Tl2MgF4 (I4/mmm) / r²SCAN / average volume per atom: 16.3 Å³ per atom
phenakite-type AlLiGeO₄ / r2SCAN+rVV10 / average volume per atom: 11.9 Å³ per atom; vs experimental value: AlLiGeO4 (R-3): volume 11.98 Å³/atom (diffraction)
AlZnSbSe (R3m) / HSE / average volume per atom: 26.4 Å³ per atom
rock salt thallium chloride / optB86b-vdW / average volume per atom: 32.7 Å³ per atom; vs experimental value: TlCl (Pm-3m): volume 29.68 Å³/atom (diffraction)